Computed values

monoclinic CdMg3Se2STe (Cm) was studied in HSE06, where its calculated smallest direct gap equals 2.513 eV.
trigonal TaSn2S2Se4 (P3m1) was studied in rVV10 (remark: without LO-TO splitting), where its top optical phonon equals 309 cm-1.
orthorhombic PdSb2 (Pnnm) (-1.2% axial strain in the [010] direction) was studied in r2SCAN, where its volume equals 23.8 Å³/atom. Measurements on unstrained PdSb2 (Pa-3) find a volume of 22.45 Å³/atom (diffraction).
Within r2SCAN, Hf3Ge3N8 (R-3m) is found to have a lowest optical phonon at the zone centre (negative if imaginary) of 96.61 cm⁻¹, a mean electronic relative permittivity of 7.681, a long-wavelength refractive index (mean over directions) of 2.772 and a birefringence (extraordinary less ordinary index) of -0.015.
Within PBEsol, monoclinic SrCu2Sn2 (C2/m) (-1% axial strain in the [001] direction) is found to have a volume of 21.7 Å³/atom.
Within MACE-MPA-0 (machine-learned potential), CaGeSe2 (Pm) is found to have a bulk modulus of 39 GPa.
Within HLE16, Sr6Se3TeS2 (C2/m) (on the lattice of Ba6Se3TeS2) is found to have a calculated smallest direct gap of 3.603 eV.
monoclinic TlCl2Br (Cm) was studied in SevenNet-l3i5+D3(BJ) (machine-learned potential), where its volume equals 30.0 Å³/atom.